Computed values

| formula | space group | case | measured | method | calculated direct band gap [eV] |
|---|---|---|---|---|---|
| TiCl₄ (tetrachlorotitanium) | P2/c | in the HfCl₄ lattice | - | HSE06 hybrid DFT | 3.790 |
| CuScS₂ | P3m1 | - | smallest direct gap = 2.3 eV (optical absorption) | HSE06 hybrid DFT | 2.705 |